Computed values

ThLa (#221) by SevenNet-0 (machine-learned potential) (remark: without LO-TO splitting) → highest zone-center phonon 31 cm⁻¹
SnSiS2Se2, isolated sheet by r2SCAN+D3(BJ) (remark: doubtful) → ionization energy 6.32 eV
Mn2NiAg (#123) by DFT (LDA) → density of states within about 0.2 eV of the Fermi level 0.875 states/eV per atom, mean Fermi velocity 2.850 10⁵ m/s, spin polarisation near the Fermi level -54.47 %, largest spin moment on one atom 3.312 μB
InGa2AlO6 (#146), +0.5% uniaxial strain along [1-100] by DFT-r2SCAN → computed smallest direct gap 3.590 eV
SrSi2 (I4/mmm) by DFT-PBE (remark: without LO-TO splitting) → highest zone-center phonon 477 cm⁻¹
CsTlCl3 (#225) by DFT (LDA) → formation energy -1.62 eV per atom
Se2S (#5), -2% biaxial strain in the (001) plane by r2SCAN+rVV10 → computed smallest direct gap 1.471 eV
Bi2Sb2Te3Se3, isolated sheet, -1.6% biaxial strain in its plane by DFT (LDA) → ionization energy 5.20 eV
HfSnS4 (#164), -1.2% biaxial strain in the (0001) plane by DFT (LDA) → energy relative to the unstrained cell 3.626 meV/atom, mean in-plane stress, positive in tension -2.173 GPa
Al5SbAs4 (R3m) by MACE-MPA-0 (machine-learned potential) → bulk modulus 75 GPa
AlScO3 (P3m1) by DFT-PBEsol → volume 11.1 Å³ per atom; vs experiment: AlScO3 (Pnma): volume = 9.30 Å³/atom (293 K, diffraction)
Hg5SeTe4 (R3m) by PBE+D3 → volume 34.1 Å³ per atom